DFT results

tetragonal Ta2NbNi9 (I4/mmm, No. 139) by r2SCAN → magnetic moment per atom 0.00 Bohr magnetons per atom
hexagonal CsNiMoCl6 (P-6m2, No. 187) by r2SCAN+U+rVV10 → volumetric mass density 3.11 g/cm^3, energy relative to competing phases 61 meV atom⁻¹
monoclinic RhTeBr (C2/m, No. 12) by r2SCAN+rVV10 → ΔE_f -0.54 eV atom⁻¹
MgNi2Cl6 (C2/m) by r2SCAN+U (remark: the magnetic order is undecided) → maximum on-site magnetic moment 1.68 μ_B, spontaneous magnetization 0.00 T, ferromagnetic stabilization energy relative to the lowest competing magnetic order 0.0 meV per magnetic atom
monoclinic Ra2NdFeO5 (P2_1/c, No. 14) by r2SCAN+U (remark: 4f moments left out) → maximum on-site magnetic moment 3.73 μ_B, spontaneous magnetization 0.00 T, ferromagnetic stabilization energy relative to the lowest competing magnetic order -3 meV per magnetic atom
hexagonal Nb3Ni3B2P (P-62m, No. 189) by r2SCAN → volumetric mass density 8.03 g/cm^3, energy relative to competing phases 61 meV atom⁻¹, cohesive energy per atom 6.11 eV atom⁻¹, electronic DOS g(E_F) 0.48 per eV per atom
hexagonal KMgI3 (P6_3/m, No. 176) by r2SCAN+rVV10 → magnetic moment per atom 0.00 Bohr magnetons per atom
cubic MnAu2Zn (Fm-3m, No. 225) by PBE → volume per atom 16.3 A^3/atom
orthorhombic MgPtO3 (Fddd, No. 70) by r2SCAN+U → volume per atom 11.2 A^3/atom
monoclinic Na2Fe2TeSe3 (C2, No. 5) by r2SCAN → volumetric mass density 3.87 g/cm^3, energy relative to competing phases 54 meV atom⁻¹, cohesive energy per atom 3.36 eV atom⁻¹
rhombohedral Ba3V2O8 (barium orthovanadate) (R-3m, No. 166) by G0W0 with the Bethe-Salpeter equation (from r2SCAN) → energy of the lowest-lying direct excitonic state at the G₀W₀+BSE level 4.22 eV, computed E_b of the optical-gap exciton 2.12 eV
hexagonal MnPdAs (P-62m, No. 189) by PBE → maximum on-site magnetic moment 3.70 μ_B, spontaneous magnetization 0.00 T, absolute DOS spin polarization at E_F 0.0 %, ferromagnetic stabilization energy relative to the lowest competing magnetic order -6 meV per magnetic atom
CsMn2AsS (I4mm) by r2SCAN → volume per atom 25.6 A^3/atom
orthorhombic Tl2PtS2 (Cmc2_1, No. 36) by r2SCAN+rVV10 → volume per atom 24.4 A^3/atom
monoclinic NO2 (nitrogen dioxide) (P2_1/m, No. 11) by r2SCAN+D4 → volume per atom 13.3 A^3/atom; vs experiment: NO2 (P21/c): volume 13.54 Å³/atom (228 K, diffraction)
hexagonal BF3 (boron trifluoride) (P6_3/m, No. 176) by r2SCAN+D4 → volumetric mass density 2.25 g/cm^3, energy relative to competing phases 9 meV atom⁻¹; vs experiment: BF3 (phase not stated): density 1.87 g/cm³ (143 K, solid, relative density)
trigonal Eu2TeBr2 (P-3m1, No. 164) by r2SCAN+rVV10 → maximum on-site magnetic moment 6.88 μ_B, spontaneous magnetization 0.95 T, ferromagnetic stabilization energy relative to the lowest competing magnetic order 1 meV per magnetic atom
tetragonal KCaCo2N2 (P-4m2, No. 115) by r2SCAN → maximum on-site magnetic moment 1.69 μ_B, spontaneous magnetization 0.00 T, absolute DOS spin polarization at E_F 0.0 %, ferromagnetic stabilization energy relative to the lowest competing magnetic order -326 meV per magnetic atom
tetragonal TiMn4ZnGa2 (I4_1/amd, No. 141) by r2SCAN → maximum on-site magnetic moment 3.42 μ_B, spontaneous magnetization 1.19 T, absolute DOS spin polarization at E_F 20 %
rhombohedral BaCo3O6 (R-3, No. 148) by r2SCAN+U → ΔE_f -1.60 eV atom⁻¹
orthorhombic SnO2 (tin dioxide) (Cmmm, No. 65) by HSE06 → volumetric mass density 6.36 g/cm^3; vs experiment: SnO2 (tetragonal, P42/mnm): density 7 g/cm³
orthorhombic MgSeO4 (magnesium selenate) (Cmcm, No. 63) by HSE06 → computed energy band gap 5.48 eV
B2 ScCu by PBE → magnetic moment per atom 0.00 Bohr magnetons per atom
monoclinic Na2C2O4 (sodium oxalate) (P2_1/c, No. 14) by r2SCAN+rVV10 → volumetric mass density 2.44 g/cm^3, energy relative to competing phases 19 meV atom⁻¹, cohesive energy per atom 5.31 eV atom⁻¹
orthorhombic V4WO13 (Pmm2, No. 25) by HSE06 → computed minimum vertical gap between the valence and conduction bands 3.06 eV
Ta3FeC3 (P4/nmm) by r2SCAN → volume per atom 11.3 A^3/atom
orthorhombic CsAlI4 (cesium tetraiodoaluminate) (Pnma, No. 62) by HSEsol → volume per atom 47.1 A^3/atom
monoclinic AgBeBO3 (P2_1, No. 4) by r2SCAN+rVV10 → magnetic moment per atom 0.00 Bohr magnetons per atom
orthorhombic Mn12F23 (Pmm2, No. 25) by r2SCAN+U+rVV10 → volume per atom 13.2 A^3/atom
orthorhombic Lu2B3 (Cmcm, No. 63) by r2SCAN → magnetic moment per atom 0.00 Bohr magnetons per atom
orthorhombic AgMnSbBr6 (Pnn2, No. 34) by r2SCAN+U+rVV10 → volume per atom 28.7 A^3/atom
triclinic Li10Mn2O7 (P-1, No. 2) by PBE → magnetic moment per atom 0.00 Bohr magnetons per atom